- BaGd2NiO5 (Immm): r2SCAN+U maximum on-site magnetic moment 6.86 μ_B, magnetic polarization J 0.00 T, FM stabilisation energy against the most favourable competing order -22 meV per magnetic atom
- CdAlBiTe (R3m): r²SCAN shear modulus μ 20 GPa, tensile modulus 51 GPa
- monoclinic Ca2TbRuO6 (No. 14): r²SCAN (remark: 4f moments left out) total magnetic moment per atom 0.00 Bohr magnetons per atom
- monoclinic Pt2Se3 (No. 12), temperature: 300: r²SCAN four-phonon scattering fraction for heat-carrying modes at room temperature from the Boltzmann transport equation with r2SCAN 10.2 %, phonon mean-free-path at a normalised accumulated thermal conductivity of 0.5 at room temperature (Peierls–Boltzmann equation, r²SCAN) 8.2 nm
- hexagonal ScMn6Sn6 (No. 191): r²SCAN shear modulus μ 50 GPa, tensile modulus 119 GPa
- triclinic Ge2SeS (No. 2): HSE calculated energy band gap 1.54 eV [lab value: Ge2SeS (alloy, Pnma): band gap 1.38 eV (polarised absorption and photoreflectance)]
- tetragonal Zr3Te2 (No. 139): the Boltzmann equation for a metal (on r2SCAN's electron-phonon coupling, with PBEsol's spin-orbit correction) electron MFP at room temperature (r²SCAN, incl. SOC correction if any) 6.7 nm, r2SCAN electron-phonon resistivity at room temperature, SOC-corrected where applicable 51.52 μΩ-cm, 300 K resistivity of 8-nm-wide square nanowires from r2SCAN, corrected for spin-orbit interaction where applicable 56.4 μΩ-cm, electron transport relaxation time τtr at room temperature (Drude model, r2SCAN, incl. any SOC correction) 11.2 fs, resistivity anisotropy ρ_max/ρ_min 13.21, smallest principal value of the phonon-limited resistivity tensor at room temperature 35.64 μΩ-cm
- cubic BiRhS (No. 198): r2SCAN+rVV10 mass density 9.77 g/cm3, energy relative to the most stable decomposition products -74 meV per atom, cohesive energy per atom 4.31 eV atom⁻¹ [lab value: density 9.88 g/cm³ (pyrite-type derivative, 298 K, X-ray density)]